BaPt4O8 [R-3m]; LDA; volume 15 Å³/atom
scandium hafnium telluride (Sc₂HfTe₄) [Cmmm, orthorhombic], (001) biaxial strain, ε = -1%; PBEsol; volume 26 Å³/atom
L10 FePt; r2SCAN+rVV10; volume 14 Å³/atom [measured: volume = 13.70 Å³/atom (diffraction)]
ZnSiSO2 [Pmc21], at 4 GPa; r2SCAN+rVV10; volume 12 Å³/atom
MnSi [Pm-3m]; LDA; volume 10 Å³/atom [measured: MnSi (P213): volume = 11.82 Å³/atom (diffraction)]
Zr4MgSn [I422]; PET-OMat-S (machine-learned potential); volume 23 Å³/atom
palladium nickel germanide (PdNiGe) [P4/nmm, tetragonal], +1% uniaxial deformation along [110]; HSE06; volume 13 Å³/atom
La3Y3Zn3AlTl2 [Imm2]; PBEsol; volume 26 Å³/atom
strontium platinum antimonide (SrPtSb₂) [Cmmm, orthorhombic]; PBEsol; volume 27 Å³/atom
tantalum niobium vanadium carbide (Ta₂NbV₃C₃) [P3m1, trigonal]; r2SCAN; volume 12 Å³/atom
ThCr2Si2-type LaCo₂P₂ [I4/mmm, tetragonal], at 6 gigapascals; r2SCAN; volume 15 Å³/atom
magnesium scandium oxide (Mg₂Sc₆O) [Fm-3m, cubic]; MS1; volume 21 Å³/atom
titanium niobium aluminum carbide (Ti₂NbAlC₂) [P3m1, trigonal]; PBEsol; volume 13 Å³/atom
calcium tin telluride (CaSnTe₂) [P4/mmm, tetragonal], (001) biaxial strain, ε = -1.5%; PBEsol; volume 30 Å³/atom
cesium potassium palladium bromide (CsKPdBr₄) [I-4m2, tetragonal]; PBEsol; volume 38 Å³/atom
tantalum arsenide (TaAs₂) [P6₄22, hexagonal]; r2SCAN; volume 17 Å³/atom
potassium strontium cadmium sulfide (K₂SrCd₂S₄) [C2/m, monoclinic]; PET-OMat-S+D3(BJ) (machine-learned potential); volume 27 Å³/atom
D022 VPd₃ [I4/mmm, tetragonal], (001) biaxial strain, ε = -2%; MEAM (force field); volume 14 Å³/atom [measured: unstrained VPd3 (I4/mmm): volume = 14.34 Å³/atom (diffraction)]
NaAlAsH [P63mc]; HSE06; volume 19 Å³/atom
rubidium silver gold sulfide (RbAg₂AuS₂) [C2/m, monoclinic], (010) biaxial strain, ε = +0.8%; r2SCAN+rVV10; volume 27 Å³/atom
intermetallic CaCu [Cmcm, orthorhombic]; r2SCAN+D4; volume 23 Å³/atom
potassium vanadium iodide (KVI₃) [P6₃/mmc, hexagonal]; PBEsol (remark: not the ground state); volume 36 Å³/atom
Sn₃Ge₂C [I-4m2, tetragonal], -2% uniaxial deformation along [001]; PET-OMAD-S (machine-learned potential); volume 24 Å³/atom
BAl₂PAs₂ [I-4m2, tetragonal]; r2SCAN+D3(BJ); volume 19 Å³/atom
lutetium zirconium titanium phosphide (LuZrTi₂P₂) [I4mm, tetragonal], (001) biaxial strain, ε = -0.75%; PBEsol; volume 16 Å³/atom
tungsten vanadium carbide (WVC₂) [Pmm2, orthorhombic]; LDA; volume 10 Å³/atom
C40 VSi2 [P6222]; HISS; volume 12 Å³/atom [measured: volume = 12.82 Å³/atom (diffraction)]
potassium tantalum telluride (K₃TaTe₄) [I-43m, cubic]; r2SCAN; volume 39 Å³/atom
intermetallic CaZrCo₂ [P4/mmm, tetragonal]; PBEsol; volume 17 Å³/atom
Sr2MgAlIn2 [Cm], +2.25% uniaxial strain along [010]; r2SCAN; volume 29 Å³/atom
lithium yttrium sulfide (LiYS₂) [R-3m, rhombohedral]; r2SCAN; volume 20 Å³/atom
WGeSi [Cmmm, orthorhombic]; HISS+SOC; volume 14 Å³/atom